DFT results

Tl3TaSe4 (P-43m) by HSE => calculated bandgap 3.90 eV
YBiThO6 (Imm2, #44) by r²SCAN => net magnetic moment μ 0.00 μB/atom
TlAgOF2 (Cmcm) by r²SCAN => V/N 14.3 Å^3/atom
scandium trifluoride (ScF3) (Fd-3m, #227), NSP calculation by r²SCAN => V/N 20.1 Å^3/atom; vs experiment: ScF3 (Pm-3m): volume = 16.15 Å³/atom (300 K, diffraction)